CNH6F (R3m), +1% isotropic strain within the (0001) plane | rVV10 | calculated band gap: 5.82 eV
NbMo4Pt2Al intermetallic (P-4m2) | DFT-HSE06 | calculated band gap: 0.00 eV
Zn3BeN2O (P4/mmm) | AM05 | calculated band gap: 0.00 eV
Al4As2PSb (I-4), using the Ga4As2PSb cell parameters | HISS+SOC | calculated band gap: 1.80 eV
orthorhombic silver aluminum oxide, +1.5% [001] uniaxial strain | GW (G0W0@PBEsol) | calculated band gap: 2.23 eV [experimental value: unstrained AgAlO2 (Pna21): band gap = 2.83 eV]
ruthenium sesquisilicide (P6_3/mmc) | DFT-HSE06 | calculated band gap: 0.00 eV [experimental value: Ru2Si3 (orthorhombic, Pbcn): band gap = 1.08 eV (single crystal, from intrinsic conduction, high-temperature resistivity)]
MoWO5 (I4mm) | DFT-HSE06 | calculated band gap: 0.00 eV
Na2In3Br2Cl3 (Cm) | r2SCANh+SOC | calculated band gap: 2.91 eV
ordered SrS0.2Se0.8 (I4/mmm), at 1 gigapascals | WC | calculated band gap: 2.09 eV
Mg5SSeTe3 (R3m), +1.6% [0001] uniaxial strain | DFT (LDA) | calculated band gap: 1.30 eV
Ga2Al2AsSb3 (Cm), using the Ga2Al2PSb3 cell parameters | DFT-HSE06 | calculated band gap: 1.19 eV
alpha-quartz silicon dioxide, [1-100]–[0001] shear strain: +4.5% | DFT-HSE06 | calculated band gap: 7.61 eV [experimental value: unstrained SiO2 (quartz, P3121): band gap = 9.0 eV (approximate)]